First-principles data

HISS gives FeBr₃ (iron(III) bromide) (space group R-3, No. 148) (at p = 1 GPa) a calculated lowest direct bandgap of 3.102 eV and a largest local magnetic moment (spin contribution) of 4.141 μ_B. When FeBr3 (R-3) at ambient pressure is measured, the ordered moment is 4.9 μB (single crystal, for Fe, 4.8 K, single-crystal neutron diffraction).
PET-OMat-S (machine-learned potential) gives As₂BGa₂P (space group Imm2, No. 44) (biaxial ε∥ = +3%, (001) plane) a V/N of 20 Å3/atom.
hybrid DFT (HSE06) gives CGaV₂ MAX phase (biaxial ε∥ = -1.2%, (10-10) plane) a V/N of 11 Å3/atom.
DFT-PBEsol predicts that Ir₂LaYZn (space group Pmmn, No. 59) (at p = 1.5 GPa) has a V/N of 20 Å3/atom.
optPBE-vdW predicts that AuCu₂In₂NiTi₂ (space group P-4m2, No. 115) (in the unit cell of Zr₂AuNiCu₂In₂) has a calculated band gap Eg of 0.0 eV.
SevenNet-l3i5 (machine-learned potential) predicts that BrHN₂Sr₄ (space group R-3m, No. 166) has a formation energy from the elements of -1.0 eV/atom.
SevenNet-0 (machine-learned potential) gives Al₄CoCuNb₂ (space group R-3m, No. 166) a V/N of 15 Å3/atom.
DFT (r2SCAN) gives AuMg₄PtRh₂ (space group R-3m, No. 166) a density of electronic states g(E) within roughly 0.2 eV on either side of the Fermi level of 0.155 states/eV per atom.
vdW-DF3-opt2 gives RuAl3 (space group P63/mmc) (-1% biaxial strain in the (11-20) plane) a density of electronic states g(E) within roughly 0.2 eV on either side of the Fermi level of 0.264 states/eV per atom.
DFT (r2SCAN) gives Ni₄Ti₃ (space group R-3, No. 148) (at p = 9 GPa) a lattice constant a of 10.99 Å, a lattice constant c of 4.940 Å, a density of 7.299 g/cc, an average nearest-neighbor distance of 2.406 Å, a minimum first-shell coordination distance d_min of Ni of 2.396 Å and a longest Ni bond length in the first coordination shell of 3.029 Å. Experimentally, Ni4Ti3 (R-3) at ambient pressure has a = 11.24, c = 5.077 Å (diffraction).
DFT (r2SCAN) predicts that C₆HfSi₂Ta₃ (space group P3m1, No. 156) has a density of electronic states g(E) within roughly 0.4 eV on either side of the Fermi level of 0.230 states/eV per atom.
DFT (LDA) gives Al₆Co₅Ir (space group Cmmm, No. 65) (remark: doubtful: it includes the strain energy of another functional's geometry) a formation energy from the elements of -0.7 eV/atom.